Computed values

Formula & Space group & Case & observed & Theory & Remark & Result \\
\hline
Mg$_3$Pd$_3$As$_4$ & P-43m, #215 & ε_[111] = +0.8%, uniaxial & - & DFT-PBEsol & doubtful: the cell may not be fully relaxed & mean nearest-neighbour (NN) spacing 2.544 Å; d$_{min}$(Mg–first shell) 2.761 Å; longest Mg–neighbour distance in the first coordination sphere 2.983 Å \\
NbAs (niobium arsenide) & I4$_1$md, #109 & ε$_{biax}$ = -3% in the (100) plane & unstrained NbAs (I41md): volume = 17.39 Å³/atom (diffraction) & DFT-PBEsol & - & volume 16.6 A^3/atom \\
Ba$_2$HfPbO$_6$ & P4/mmm, #123 & - & - & DFT-PBEsol & doubtful: it includes the strain energy of another functional's geometry & formation energy -2.62 eV atom⁻¹ \\
PbGe$_2$C$_3$ & P3m1, #156 & in the unit cell of PbSi$_2$C$_3$ & - & hybrid DFT (HSE06) & doubtful: the pseudopotential, basis or grid may have caused an error & calculated minimum direct band gap 2.987 eV \\
CdZn$_5$S$_6$ & P3m1, #156 & - & - & HSE06@PBE & - & calculated energy gap 2.64 eV \\
B2 MgAu & Pm-3m & - & - & DFT-PBE & - & average DOS within approximately ±0.2 eV of the Fermi level 0.284 states/eV per atom; average electron speed at the Fermi level 13.63 10⁵ m/s; modulus of rigidity (Hill average) 35.86 GPa; VRH-averaged elastic modulus E 94.32 GPa; stiffness matrix element C44 55.88 GPa \\
HfZrNbN$_3$ & P3m1, #156 & ε_[0001] = +1.5%, uniaxial & - & DFT-PBE & - & volume 11.6 A^3/atom \\
Co$_3$Pd$_3$Ni$_2$ & Pmm2, #25 & - & - & EAM (force field) & - & minimum optical phonon frequency ω$_{min}$ at the Γ point (imaginary modes negative) 50.50 cm⁻¹ \\
SnSi$_5$Ge$_6$ & C2, #5 & ε_[010] = +1%, uniaxial & - & GFN1-xTB (tight binding) & doubtful & electron effective mass m* 0.30 mₑ \\
Tl$_3$Al & P-6m2, #187 & - & - & DFT-PBE & - & ρ 9.484 g/cm^3; mean nearest-neighbour (NN) spacing 3.217 Å; a-axis lattice constant 3.436 Å; length of lattice vector c 10.96 Å; average Tl-site bond length (12 nearest neighbors) 3.453 Å \\
GeSb$_2$Se$_4$ & - & nanosheet, biaxially strained in plane by -0.75% & - & rev-vdW-DF2 & doubtful & ionization energy 5.01 eV \\
GeSi$_2$N$_4$ & Pm, #6 & - & - & GFN1-xTB (tight binding) & - & hole effective mass m$_h$* harmonically averaged over directions 1.974 mₑ \\
CsLiH$_4$SO$_5$ & Cm, #8 & - & - & DFT-PBE & without LO-TO splitting & highest optical phonon frequency at Γ 3295 cm⁻¹ \\
TaVS$_5$ & Pm, #6 & at a pressure of 3 GPa & - & DFT-PBEsol & - & a-axis lattice constant 4.540 Å; b 4.009 Å; length of lattice vector c 7.276 Å; ρ 4.924 g/cm^3; mean nearest-neighbour (NN) spacing 2.272 Å; d$_{min}$(S–first shell) 2.198 Å \\
L10 PdZn & - & ε_[100] = +1%, uniaxial & - & MACE-MPA-0 (machine-learned potential) & - & E(ε) − E(0) 0.315 meV atom⁻¹; σ$_{uniaxial}$ (tensile > 0) 0.637 GPa \\
ZrNi & Pm-3m, #221 & - & ZrNi (Cmcm): volume = 16.65 Å³/atom (diffraction) & CHGNet 0.3.0 (machine-learned potential) & - & volume 16.5 A^3/atom \\
Ni (nickel) & Im-3m, #229 & - & Ni (bcc, Im-3m): saturation moment per atom = 0.52 μB (film, grown on GaAs(100), thickness up to 3.5 nm) & DFT (r2SCAN) & - & net magnetization 0.63 μ_B/atom \\
ordered Si$_{0.25}$Ge$_{1.75}$Mo & Pm, #6 & - & - & DFT-PBEsol & - & volume 15.2 A^3/atom \\
beta-Sn & I41/amd & - & - & GFN1-xTB (tight binding) & - & relative total energy (Pm-3m phase taken as zero) -190.0 meV atom⁻¹ \\
ScTiN$_2$ & P4/mmm, #123 & at a pressure of 5 GPa & - & rSCAN & - & average DOS within approximately ±0.2 eV of the Fermi level 0.272 states/eV per atom; average electron speed at the Fermi level 6.893 10⁵ m/s \\
TaCoAl10 & R-3 & -0.8% biaxial strain in the (0001) plane & - & DFT-PBEsol & - & a-axis lattice constant 4.870 Å; length of lattice vector c 26.25 Å; ρ 4.709 g/cm^3; mean nearest-neighbour (NN) spacing 2.676 Å; d$_{min}$(Ta–first shell) 2.769 Å; longest Ta–neighbour distance in the first coordination sphere 2.812 Å \\
rhombohedral cesium germanium iodide & - & - & volume = 42.79 Å³/atom (293 K, diffraction) & PET-OMAD-S (machine-learned potential) & - & volume 40.7 A^3/atom \\
B$_6$As (boron subarsenide) & R-3m, #166 & - & B6As (R-3m): smallest direct gap = 3.46 eV (film, room-temperature spectroscopic ellipsometry) & hybrid DFT (HSE06) & - & calculated minimum direct band gap 3.467 eV \\
HfMoTiN3 & Imm2 & +3% biaxial strain in the (001) plane & - & DFT-PBE & - & volume 10.9 A^3/atom \\